O6 Rb1 Ru1 Te1 [Imma]
functional: r2SCAN
maximum local moment m_max: 1.36 μB
magnetic polarization J: 0.00 T
E(lowest non-FM order) − E(FM): -83 meV per magnetic atom

FeCl2 [C2/m]
functional: r²SCAN+U+rVV10
calculated band gap: 2.59 eV

Ag2 Ba1 Mn1 O8 V2 [P-3]
functional: r²SCAN+U
remark: the magnetic order is undecided
net magnetization: 0.36 μB/atom

Cr1 O8 Rb1 Se2 [P-3]
functional: r2SCAN
volume per atom: 15.2 Å³ per atom

Lu1 Te2 Tl1 [R3m]
functional: HSE06
calculated smallest valence-to-conduction band separation at the same k-point: 2.35 eV

Dy1 I1 S1 [R-3m]
functional: PBE
ΔEf: -1.80 eV/atom

Ca1 Ge3 [I4/mmm]
functional: r2SCAN
volume per atom: 20.8 Å³ per atom

Br2 Ca1 F2 Sr1 [Pmma]
functional: HSE06
calculated band gap: 6.24 eV

Br5 Cu4 Tl1 [P3m1]
functional: r²SCAN+rVV10
ρ_calc: 5.83 g cm⁻³
cohesive energy (E_coh): 3.04 eV/atom

Cr1 Ge1 Nb1 O6 [P4₂nm]
functional: r²SCAN+U
calculated band gap: 2.08 eV

Li3RuO4 [I-43m]
functional: r2SCAN
volume per atom: 8.8 Å³ per atom
measured: Li3RuO4 (P2/c): volume = 8.96 Å³/atom (293 K, diffraction)

rock-salt YSb
functional: the RPA on formation and cohesion (on PBEsol's orbitals)
random-phase-approximation (RPA) formation energy: -1.33 eV/atom
RPA cohesive energy: 4.70 eV/atom
measured: formation enthalpy = -249.3 kJ/mol (powder, high-temperature direct synthesis calorimetry), cohesive energy = 911 kJ/mol, or 4.72 eV per atom (heats of formation)

Rb4PdC16Cl6 [Pm]
functional: r²SCAN+rVV10
volume per atom: 18.2 Å³ per atom

Cd2 Pt1 Y1 [Pnma]
functional: r2SCAN
ΔEf: -0.67 eV/atom

Ge1 S2 [I-42d]
functional: r²SCANh
ΔEf: -0.41 eV/atom
measured: Ge1 S2 (P21/c): formation enthalpy = -125 kJ/mol (at 298 K, by fluorine bomb calorimetry)

F5 Li1 Yb2 [I4₁/a]
functional: HSE06
calculated band gap: 2.69 eV

Co1 Ge1 Li2 S4 [Pc]
functional: r2SCAN
ΔEf: -0.91 eV/atom

Ag1 Ca1 Sb1 [Pnma]
functional: PBE
volume per atom: 25.3 Å³ per atom
measured: volume = 24.75 Å³/atom (diffraction)

B4 Os1 Ta5 [P4/m], no spin
functional: PBE
ρ_calc: 15.30 g cm⁻³
cohesive energy (E_coh): 8.05 eV/atom
D(EF): 0.39 per eV per atom

Fe1 Si1 Zr1 [Pnma]
functional: r2SCAN
bulk modulus: 152 GPa

C2 La1 Li1 N4 [I4/mcm]
functional: r2SCAN
ρ_calc: 3.75 g cm⁻³
energy relative to the most stable decomposition products: 27 meV atom⁻¹
cohesive energy (E_coh): 5.84 eV/atom

Al1 Eu1 Pt1 Sn1 [Cmc2₁]
functional: r2SCAN
maximum local moment m_max: 6.80 μB
magnetic polarization J: 0.92 T
abs((N_↑ − N_↓)/(N_↑ + N_↓)) at EF: 39 %
E(lowest non-FM order) − E(FM): 0.0 meV per magnetic atom

Rh5 V3 [Amm2]
functional: r2SCAN
ρ_calc: 10.26 g cm⁻³
energy relative to the most stable decomposition products: 19 meV atom⁻¹
cohesive energy (E_coh): 5.57 eV/atom
D(EF): 0.68 per eV per atom

B3 Ba4 Li1 N6 [R3m]
functional: r2SCAN
volume per atom: 17.6 Å³ per atom

La2 O8 Sb1 Ta1 [P2]
functional: HSE06
net magnetization: 0.00 μB/atom

Na1 Sr1 [Cmcm]
functional: PBE
volume per atom: 46.7 Å³ per atom

Cs5LiS3 [Pm]
functional: r2SCAN
ρ_calc: 3.88 g cm⁻³
cohesive energy (E_coh): 2.74 eV/atom

Mo1 O6 Re1 [Fm-3m]
functional: PBE
ρ_calc: 5.75 g cm⁻³
energy relative to the most stable decomposition products: 18 meV atom⁻¹
cohesive energy (E_coh): 5.90 eV/atom
D(EF): 0.16 per eV per atom

Fe4 Li1 O8 Ru1 [C2/m]
functional: r²SCAN+U
net magnetization: 0.07 μB/atom

rhombohedral double perovskite Pb₂ScTaO₆
functional: HSE06
calculated smallest valence-to-conduction band separation at the same k-point: 4.08 eV

Cl5 P1 [C2/m]
functional: r²SCAN+D4
volume per atom: 25.3 Å³ per atom

O6 Rh2 Sb1 Tl1 [R-3]
functional: r²SCAN+rVV10
energy relative to the most stable decomposition products: 31 meV atom⁻¹